DFT results

trigonal NbMoCdC [P-3m1] by DFT (PBEsol) → atomic volume 15 Å³/atom
trigonal CoNi [P-3m1] by SCAN → electronic density of states near the Fermi level (within about 0.2 eV) 0.694 states/eV per atom, Fermi velocity averaged over the Fermi surface 4.147 10⁵ m/s, spin polarization ratio near the Fermi energy -61.64 %, maximum spin magnetic moment on a single atom 1.834 μB; vs measured: CoNi (Fm-3m): ordered moment 1.8 μB (for Co, neutron diffraction)
rhombohedral Ru2Co3Ni2 [R3m] by DFT (PBEsol) (remark: not the ground state) → net spin moment 0.7 μB per atom
BiSbSe3 [Cm] by MACE-MPA-0 (machine-learned potential) → VRH shear modulus G 8.76 GPa, Young's modulus E in the Hill approximation 22.49 GPa, ω_max(Γ) of the simulation cell 202.8 1/cm, E − E(P21/m ordering) -3.295 meV per atom, νH 0.284, polycrystalline longitudinal sound velocity 2.215 km s⁻¹
2H-niobium diselenide, +1% [11-20] uniaxial strain by DFT-LDA → atomic volume 21 Å³/atom; vs measured: unstrained NbSe2 (P63/mmc): volume 21.44 Å³/atom (diffraction)
PbSnO3 [R-3], +4.5% uniaxial strain along [1-100] by HSE06 hybrid DFT → calculated lowest direct bandgap 4.211 eV; vs measured: unstrained PbSnO3 (Fd-3m): band gap 2.8 eV (powder, UV-vis diffuse reflectance)
Pt3CuAl4 [Pmmm] by M06-SX → calculated E_gap 0.0 eV
monoclinic SbS2 [C2/m], starting from the C2 structure by r2SCAN+D3(BJ) → formation enthalpy -0.3 eV atom⁻¹
orthorhombic MoPtGe [Pnma] by r2SCAN+SOC → electronic density of states near the Fermi level (within about 0.4 eV) 0.671 states/eV per atom
Co7Cu [Fm-3m] by LDA (VWN) → net spin moment 1.3 μB per atom
cubic Pt7In [Fm-3m] by DFT (PBEsol) → lowest optical-branch frequency at the BZ center (negative for an imaginary mode) 80.48 1/cm
wurtzite CdS [P63mc], started as wurtzite by HSE06 hybrid DFT → calculated E_gap 2.3 eV; vs measured: band gap 2.42 eV (bulk)
monoclinic ZrNi3Ge2Si2 [Pm] by r2SCAN meta-GGA (remark: doubtful) → d_max from Ni to its first coordination shell 2.949 angstrom
monoclinic CaGeCl4 [C2/m] by r2SCAN+rVV10 → orientationally averaged effective hole mass (harmonic average) 1.156 m_e
GdAgOSe [P4/nmm] by r2SCAN meta-GGA → elastic-constant Debye temperature TD 274.6 K
scheelite-type strontium molybdate by DSH → calculated E_gap 7.0 eV
rhombohedral AgPd2Sn4 [R-3m] by PET-OMat-S (machine-learned potential) (remark: without LO-TO splitting) → highest optical phonon frequency at Γ 169 1/cm
monoclinic Ga4Al3InAs6Bi2 [Cm] by HSE12 → calculated E_gap 0.7 eV
triclinic Ge4RuP4 [P1] by MACE-MPA-0+D3(BJ) (machine-learned potential) → atomic volume 18 Å³/atom
tetragonal MnPd3Ni12 [P4/mmm] by DFT-LDA → net spin moment 0.7 μB per atom
monoclinic Rh3Co4Ni [Pm], applied [100]–[010] shear of +4.5% by SevenNet-l3i5 (machine-learned potential) → ΔE vs. the undeformed cell 6.093 meV per atom, stress in shear 3.509 GPa
tetragonal Pd6AuCu [P4/mmm] by r2SCAN meta-GGA → lattice constant a 3.905 angstrom, c 7.781 angstrom, density 12.58 g/cm^3, avg. NN distance rNN 2.715 angstrom
orthorhombic PtCu3Al [Imm2] by r2SCAN meta-GGA → atomic volume 13 Å³/atom
HgAl2O4 [P-42m] by DFT (PBEsol) → me* 0.28 m_e